Computed values

According to PW91, rhombohedral KBiTe$_{2}$ [R-3m] has a computed band gap of 1.10 eV. At the PW91 level, rhombohedral SrFe$_{2}$ZrO$_{6}$ [R32] shows a computed band gap of 0.00 eV. At the PBE0@PBE level, YLuO3 [P63/mmc] (-2.4% uniaxial strain along [0001]) shows a computed band gap of 5.76 eV. At the DFT (LDA) level, CaYSbS [P4/mmm] shows a computed band gap of 0.00 eV. At the DFT-PBE level, orthorhombic diindium tritelluride [Imm2] (+3% uniaxial deformation along [001]) (remark: doubtful: the gap is so narrow that the bands may be crossed or inverted) shows a computed band gap of 0.09 eV. Experimentally, unstrained In2Te3 (α, F-43m) has a band gap of 1.2 eV (0 K). According to DFT-PBEsol, orthorhombic Ti$_{2}$TaNbSi$_{2}$Ge$_{2}$ [Pmm2] has a computed band gap of 0.00 eV. At the DFT-PBEsol level, rhombohedral K$_{4}$GaTaCl$_{12}$ [R-3m] shows a computed band gap of 1.39 eV. At the DFT (LDA) level, zinc-blende zirconium monocarbide [F-43m] shows a computed band gap of 0.42 eV. At the hybrid DFT (HSE06) level, MgAgAs-type TiPtGe (+1.6% (001) biaxial strain, out-of-plane dimension fixed) shows a computed band gap of 1.54 eV. At the PBE0@PBE level, RbMoIn2F6 [Fm-3m] shows a computed band gap of 2.32 eV. According to DFT-PBE, monoclinic Si$_{4}$GeC$_{3}$ [Cm] (-1.5% uniaxial deformation along [010]) has a computed band gap of 0.00 eV. At the DFT (r2SCAN) level, SrAl2TiO6 [I-42m] shows a computed band gap of 1.73 eV. According to SCAN, SiO2 [P6222] (+2% biaxial strain in the (10-10) plane, other dimensions held) has a computed band gap of 6.03 eV. Experiment gives unstrained SiO2 (phase not stated) a band gap of 9.0 eV (indirect). According to revPBE, SnGe2Te3 [P4/mmm] (at 8 GPa) has a computed band gap of 0.00 eV. At the DFT (r2SCAN) level, PbZnS2 [P3m1] (on the lattice of HgZnS2) shows a computed band gap of 0.66 eV. At the r2SCAN+D3(BJ) level, orthorhombic mercury(I) tellurite [Pma2] (P = 1.5 GPa) shows a computed band gap of 2.06 eV. According to PBE0@PBE, CsRb5Au2Ge8 [Pmm2] (-2.4% biaxial strain in the (001) plane) (remark: doubtful: the step to a band edge, which was taken from another method's bands, may not hold here) has a computed band gap of 1.95 eV. At the DFT (LDA) level, cubic rhenium [Fm-3m] shows a computed band gap of 0.00 eV. When Re (P63/mmc) is measured, the band gap is 0 eV (a metal, no gap). According to HSE06@PBE, 10H-SiC [P3m1] (+2.4% uniaxial strain along [1-100]) has a computed band gap of 2.77 eV. When unstrained SiC (phase not stated) is measured, the band gap is 3.0 eV (indirect). At the DFT-PBE level, monoclinic AgInCuSn [Pm] (P = 6 GPa) shows a computed band gap of 0.00 eV. According to DFT (r2SCAN), Si2GeSn [P-4m2] (-1% uniaxial strain along [001]) has a computed band gap of 0.44 eV. At the LAK level, rhombohedral Al$_{2}$AsSb [R3m] shows a computed band gap of 1.05 eV. At the HSE06@PBE level, Pb2SSe [P4mm] shows a computed band gap of 0.70 eV. Measurements on PbS0.5Se0.5 (alloy, Fm-3m) find a band gap of 0.33 eV (300 K). According to DFT-PBE, tetragonal Pb$_{2}$ZrHfO$_{6}$ [P4mm] has a computed band gap of 2.24 eV. At the HSE06+D3(BJ) level, rhombohedral Li$_{2}$TaPO$_{6}$ [R3] shows a computed band gap of 5.13 eV. According to TPSS, rhombohedral Mg$_{2}$CdZn$_{3}$O$_{6}$ [R3] (+2.4% strain along [0001], no Poisson relaxation) has a computed band gap of 1.25 eV. According to PBE+D3(BJ), rhombohedral In$_{3}$Al$_{2}$P$_{5}$ [R3m] (+0.8% uniaxial deformation along [0001]) has a computed band gap of 1.18 eV. Experimentally, In3Al2P5 (alloy, P63mc) has a band gap of 2.23 eV (nanostructure, 300 K, photoluminescence). According to GW (G0W0 from PBE), rhombohedral BST50 [R3m] (-2% (0001) biaxial strain) has a computed band gap of 3.34 eV. Experiment gives Ba0.5Sr0.5TiO3 (alloy, Pm-3m) an optical gap of 3.2 eV (film, spin-coated at 8000 rpm on Si(100), annealed 850 C, reflectance Tauc plot). According to HSE06@PBE, monoclinic Ge$_{2}$SSe [P2$_{1}$/m] (remark: doubtful: the step to a band edge, which was taken from another method's bands, may not hold here) has a computed band gap of 1.44 eV. Experimentally, Ge2SSe (alloy, Pnma) has a band gap of 1.28 eV (optical absorption). According to DFT (r2SCAN), zinc-blende GaN [F-43m] (+2% biaxial strain in the (001) plane) has a computed band gap of 1.93 eV. When unstrained GaN (zincblende, F-43m) is measured, the band gap is 3.3 eV (0 K). According to SCAN, monoclinic gallium niobate [P2$_{1}$/c] has a computed band gap of 2.34 eV. At the hybrid DFT (HSE06) level, LiAlS2 [P3m1] (+3% biaxial strain in the (0001) plane, other dimensions held) shows a computed band gap of 2.39 eV.